Calculated properties

RhPt2Sn in P4/mmm, +2.4% uniaxial strain along [110], other dimensions held
functional: r2SCAN-L
D(E) averaged from about 0.2 eV below to about 0.2 eV above EF: 0.713 states/eV per atom
average band velocity magnitude at EF: 2.770 10⁵ m/s

AlB2-type chromium diboride in P6/mmm, No. 191, +2.25% shear, axes [1-100] and [11-20]
functional: GGA-PBEsol
D(E) averaged from about 0.2 eV below to about 0.2 eV above EF: 0.857 states/eV per atom
average band velocity magnitude at EF: 2.688 10⁵ m/s
spin polarization near the Fermi level: 56.08 %
largest local magnetic moment (spin contribution): 0.547 μB
strain energy per atom: 2.387 meV atom⁻¹
shear stress σs: 4.628 GPa
observed: unstrained CrB2 (hexagonal C32 (AlB2-type), P6/mmm): ordered moment 0.5 μB (single crystal, for Cr, neutron scattering)

W6IrNi in Pm-3, on the lattice of Nb6IrNi
functional: OFR2
D(E) averaged from about 0.2 eV below to about 0.2 eV above EF: 1.276 states/eV per atom

HfV2C2 in R-3m
functional: GGA-PBEsol
D(E) averaged from about 0.2 eV below to about 0.2 eV above EF: 0.428 states/eV per atom
Voigt–Reuss–Hill shear modulus: 117.6 GPa
polycrystalline Young's modulus (Hill): 300.4 GPa
elastic stiffness coefficient c11: 425.0 GPa
elastic stiffness coefficient c12: 112.3 GPa
elastic stiffness coefficient c13: 131.2 GPa

Hf2CoSn3 in Cmmm
functional: LDA (VWN)
D(E) averaged from about 0.2 eV below to about 0.2 eV above EF: 0.857 states/eV per atom

BPd in P-3m1, No. 164
functional: HSE06
D(E) averaged from about 0.2 eV below to about 0.2 eV above EF: 0.069 states/eV per atom

BaGaOSr2 in P4/mmm, No. 123
functional: optB86b-vdW
D(E) averaged from about 0.2 eV below to about 0.2 eV above EF: 0.797 states/eV per atom

CCuNb2S2 in P3m1, No. 156, biaxial ε∥ = -1%, (11-20) plane
functional: rev-vdW-DF2
D(E) averaged from about 0.2 eV below to about 0.2 eV above EF: 0.272 states/eV per atom

BZr2 in R-3m, No. 166
functional: HSE06
D(E) averaged from about 0.2 eV below to about 0.2 eV above EF: 0.418 states/eV per atom

AlInZnZr in Pmmm, No. 47
functional: MS-B86bl
D(E) averaged from about 0.2 eV below to about 0.2 eV above EF: 0.260 states/eV per atom
average band velocity magnitude at EF: 8.158 10⁵ m/s

MgZr3 in Cmcm, No. 63
functional: HSE06
D(E) averaged from about 0.2 eV below to about 0.2 eV above EF: 0.731 states/eV per atom

InV2 in I4/mmm, No. 139, biaxial ε∥ = -1%, (001) plane
functional: HSE06
D(E) averaged from about 0.2 eV below to about 0.2 eV above EF: 0.421 states/eV per atom
average band velocity magnitude at EF: 5.639 10⁵ m/s
strain energy per atom: 3.108 meV atom⁻¹
avg. in-plane stress (+ = tension): -3.217 GPa